PBE+D3 gives aluminum antimonide (AlSb) (+3% [110] uniaxial strain, lateral dimensions fixed) a theoretical band gap of 1.01 eV. When unstrained AlSb (F-43m) is measured, the band gap is 1.65 eV (300 K).
GW (G0W0@PBE) predicts that c-BN (+1% biaxial strain parallel to (001)) has a theoretical band gap of 5.76 eV. In experiments on unstrained BN (zincblende, F-43m), the band gap is 6.4 eV (300 K, indirect).
DFT-PBEsol predicts that indium phosphide (InP) (uniaxial strain ∥ [001]: +1.5%) has a theoretical band gap of 0.50 eV. In experiments on InP (F-43m), the band gap is 1.3 eV (p-type).
HSE06@PBE gives β-SrCN2 (R-3m) (+1.6% biaxial strain in the (0001) plane) a theoretical band gap of 4.26 eV.
DFT-PBEsol predicts that titanium boride (TiB₂) (P6/mmm, #191) (in the unit cell of VB₂) has a theoretical band gap of 0.00 eV. In experiments on unstrained TiB2 (P6/mmm), the band gap is 0 eV (a metal, no gap).
PBE0@PBE gives potassium chloride (KCl) (at 2 gigapascals) a theoretical band gap of 7.66 eV. When KCl (Fm-3m) at ambient pressure is measured, the band gap is 8.5 eV.
r2SCANh predicts that ordered ZnS₀.₅Se₀.₅ (P4̄m2, #115) (-3% biaxial strain parallel to (001)) has a theoretical band gap of 2.89 eV.
WC gives antifluorite K₂PtCl₆ (Fm3̄m, #225) a theoretical band gap of 1.56 eV.
DFT-PBEsol predicts that the Ru-Rh compound RuRh (R3̄m, #166) has a theoretical band gap of 0.00 eV.
GLLB-SC gives MgZnSSe (Pmm2, #25) (+2.4% biaxial strain parallel to (010)) a theoretical band gap of 3.42 eV.
r2SCANh predicts that wurtzite CdS (P6₃mc, #186) has a theoretical band gap of 2.29 eV. As measured, it has a band gap of 2.5 eV.
DFT-PBEsol gives silver bromide (AgBr) (F4̄3m, #216) a theoretical band gap of 0.89 eV. Experimentally, AgBr (Fm-3m) has a band gap of 2.5 eV (powder, UV-vis diffuse reflectance).
DFT-PBEsol gives magnesium zinc oxide (MgZn₂O₃) (P3m1, #156) a theoretical band gap of 1.22 eV. In experiments on MgZn2O3 (alloy, P63mc), the band gap is 3.99 eV (film, optical transmission).
vdW-DF2 predicts that titanium indium germanide (Ti₃InGe) (Pm3̄m, #221) has a theoretical band gap of 0.00 eV.
DFT (LDA) predicts that Al2BP3 (P3m1) has a theoretical band gap of 0.85 eV.
GW (G0W0@PBE) gives zincblende ZnS (+1.6% (001) biaxial strain, out-of-plane dimension fixed) a theoretical band gap of 3.19 eV. When unstrained ZnS (β, F-43m) is measured, the band gap is 3.6 eV (0 K).